- ScIBr in P21/m: r²SCAN+D3(BJ) average volume per atom 30 Å^3/atom
- HfZrTa4Mo2C6 in Pm: PET-MAD-S 1.6 (machine-learned potential) average volume per atom 12 Å^3/atom
- Zr2Ti2VN5 in I4mm: r2SCAN average volume per atom 11 Å^3/atom
- MgHg2MnTe4 in P-4m2: MACE-MPA-0 (machine-learned potential) average volume per atom 35 Å^3/atom
- InGa2BP4 in Amm2: PBEsol average volume per atom 19 Å^3/atom
- Cu2CdGeSe2S2 in Fmm2: MACE-MPA-0 (machine-learned potential) average volume per atom 22 Å^3/atom
- AgLuTe2 in P-3m1: PET-MAD-S 1.6 (machine-learned potential) average volume per atom 28 Å^3/atom
- Sr2TiSnO6 in Fm-3m: r2SCAN average volume per atom 13 Å^3/atom
- tI32-BaGe3: PBEsol average volume per atom 23 Å^3/atom
- MgLuAlO4 in R3m: r²SCAN+D3(BJ) average volume per atom 11 Å^3/atom
- Ti2NbGe6 in C222: PET-OMAD-S (machine-learned potential) average volume per atom 16 Å^3/atom
- Ti3CuZn2CdSi2 in Amm2: PBEsol average volume per atom 15 Å^3/atom
- VF3 in Pnma: PBEsol average volume per atom 13 Å^3/atom; vs experiment: VF3 (R-3c): volume = 12.95 Å³/atom (diffraction)
- Ta3Nb3Pt2 in R32: MS2 average volume per atom 17 Å^3/atom
- Fe2Pd2Ni5 in C2/m: r2SCAN average volume per atom 12 Å^3/atom
- IrRh2Co4Ni in I4/mmm: MACE-MPA-0 (machine-learned potential) average volume per atom 12 Å^3/atom
- LaCu2P2 in P-3m1: PBEsol average volume per atom 18 Å^3/atom
- LaPbO in P4/nmm: HSE06 average volume per atom 24 Å^3/atom
- B4As3P in P63mc: PET-MAD-S 1.6 (machine-learned potential) average volume per atom 13 Å^3/atom
- K2PdSe2 in Cmc21: PBEsol average volume per atom 27 Å^3/atom
- HfZr2O in C2: r2SCAN average volume per atom 18 Å^3/atom
- ZrCoSi in P21/m: PBEsol average volume per atom 14 Å^3/atom
- HfZrTiS3Se3 in Cm: BEEF-vdW average volume per atom 25 Å^3/atom
- SrCaRuH6 in F-43m: PBEsol average volume per atom 11 Å^3/atom
- Ti6CoCu in I4/mmm: r2SCAN average volume per atom 15 Å^3/atom
- In2SSe2 in C2/m: r²SCAN+D3(BJ) average volume per atom 27 Å^3/atom
- Hf4C3 in R-3m: MACE-MPA-0 (machine-learned potential) average volume per atom 14 Å^3/atom
- Ti3TaN in Pm-3m: PBEsol average volume per atom 14 Å^3/atom
- Pd3CoPtNi7 in Pmm2: PET-OMat-S (machine-learned potential) average volume per atom 12 Å^3/atom
- Sr2Ag2Zn in C2/m: BEEF-vdW average volume per atom 29 Å^3/atom
- ordered PbTe0.2Se0.8 in P-1: PET-OMAD-S (machine-learned potential) average volume per atom 29 Å^3/atom
- Co2GaGe2 in P-3m1: PBEsol average volume per atom 13 Å^3/atom